Calculated properties

hexagonal YNi₂Pt₃ (P6/mmm, No. 191)
functional: a learned potential, on a structure that the potential relaxed and DFT didn't
volume by a learned potential, on a structure that it relaxed and DFT didn't: 15.99 Å³ per atom
formation energy by a learned potential, on a structure that it relaxed and DFT didn't: -0.615 eV per atom
energy above rivals by a learned potential, on a structure that it relaxed and DFT didn't: 55 meV per atom

tetragonal LiBe₂AlTe₄ (I-4, No. 82)
functional: r²SCAN+rVV10
volume: 25 Å³/atom

cubic potassium azide (KN₃) (Pa-3, No. 205)
functional: r²SCAN+rVV10
calculated least direct gap: 5.44 eV

monoclinic CdSnSiO₅ (C2/c, No. 15)
functional: DFT-r2SCAN
electronic permittivity by r2SCAN: 3.44

YbPdTl (P-62m)
functional: DFT-r2SCAN
volume: 22 Å³/atom
experimental value: volume = 22.35 Å³/atom (diffraction)

orthorhombic Li₂VO₂N (C222₁, No. 20)
functional: r²SCAN+rVV10
density: 2.90 g/cm³
cohesive energy: 5.15 eV/atom

hexagonal Hf₅Si₃N (P6₃/mcm, No. 193)
functional: PBEsol, quasi-harmonic to first order
mean linear thermal expansion at 300 K by PBEsol: 7.5 10⁻⁶/K
mean linear thermal expansion from 300 to 1000 K by PBEsol: 8.2 10⁻⁶/K
mean Grüneisen parameter at 300 K by PBEsol: 1.64
thermal pressure coefficient at 300 K by PBEsol: 3.82 MPa/K

cubic Ca₃SnS₄ (Pm-3m, No. 221)
functional: a calculation of effective masses (r²SCAN on HSE06's structure, without spin-orbit coupling)
hole mass in the lightest direction: 0.03 mₑ
hole mass in the heaviest direction: 0.03 mₑ
holes' distance to the next band at their edge: 3.00 eV
electrons' least distance to the next band, among the states near their edge: 0.00 eV
holes' least distance to the next band, among the states near their edge: 3.00 eV
mean mass of the heavier carrier in r2SCAN: 0.24 mₑ

orthorhombic NbMo₅ (Cmmm, No. 65), wavelength: 633, thickness: 10
functional: r²SCAN, for the best-conducting or the mean polarisation
remark: above a zero of ε1 at 3.12 eV that is too damped to count
energy of the lowest plasmon for the best-conducting or the mean polarisation: 11.13 eV

hexagonal EuSn₂Cl₆ (P-62m, No. 189)
functional: r²SCAN+rVV10
quadrupole splitting of ¹¹⁹Sn: 0.24 mm/s

tetragonal Sr₂PtH₄ (I4/mmm, No. 139), temperature: 600, bands: hse06, carriers: electrons, doping: 20
functional: phonons at Γ and the response to a field (r²SCAN)
static permittivity, as AMSET was given it: 14.4
polar phonon's effective energy: 28 meV

triclinic BiAlBr₆ (P-1, No. 2)
functional: r²SCAN+rVV10
net moment: 0.0 μB/atom

demicheleite-(Br) (BiSBr) (Pnma)
functional: r²SCAN+rVV10 with independent particles and r²SCAN+rVV10's gap, at long wavelengths
long-wave birefringence by independent particles: 0.273
long-wave refractive index by independent particles: 2.91

cubic Cs₂TlBiCl₆ (Fm-3m, No. 225)
functional: r²SCAN, of the electrons alone
birefringence: 0.000
refractive index: 1.909

tetragonal PrTeBr (P4/nmm, No. 129)
functional: r²SCAN+rVV10
energy of formation: -1.9 eV/atom

trigonal NaLiZnTe₂ (P3m1, No. 156)
functional: r²SCAN+rVV10
static permittivity: 11

cubic Sc₃BSb (Pm-3m, No. 221)
functional: linear response in PBEsol
electron-phonon coupling λ: 0.23

tetragonal ScRh₂Ge₂ (I4/mmm, No. 139)
functional: DFT-r2SCAN
volume: 17 Å³/atom

tetragonal Cs₃LaI₄Br₂ (P4₂/m, No. 84)
functional: r²SCAN+rVV10
density: 4.34 g/cm³
energy above competing phases: 18 meV/atom
cohesive energy: 3.44 eV/atom

2H-silver nickelate (P6₃/mmc, No. 194)
functional: DFT-r2SCAN
largest atomic moment: 0.98 μB
magnetisation: 0.26 T
size of the spin polarisation at Fermi level: 100 %
lead of parallel spins over the best other order: 14 meV per magnetic atom
experimental value: AgNiO2 (2H delafossite, charge-ordered tripled cell, P6322): ordered moment = 1.552 μB (for Ni, 4 K, neutron powder diffraction)

CaNiCu3Al (Amm2)
functional: DFT-r2SCAN
volume: 15 Å³/atom

tetragonal LiCuMoO₄ (I-4, No. 82)
functional: the Bethe-Salpeter equation (on r²SCAN's bands)
binding energy of the lowest singlet exciton by the Bethe-Salpeter equation: 0.680 eV
height of the first bright exciton above the lowest singlet: 0.000 meV
total oscillator strength of the first bright exciton: 1.18 per nm³
height of the lowest singlet exciton above the lowest triplet: 111.7 meV

cubic Ta₆AuIn (Pm-3, No. 200)
functional: DFT-r2SCAN
density: 16.01 g/cm³
energy above competing phases: 115 meV/atom
cohesive energy: 6.68 eV/atom
states at Fermi level: 1.31 per eV per atom

orthorhombic barium zirconate (BaZrO₃) (Imma, No. 74)
functional: r²SCAN+rVV10
density: 6.23 g/cm³
energy above competing phases: -54 meV/atom
cohesive energy: 7.02 eV/atom
experimental value: BaZrO3 (cubic, Pm-3m): density = 6.26 g/cm³ (theoretical (X-ray) density)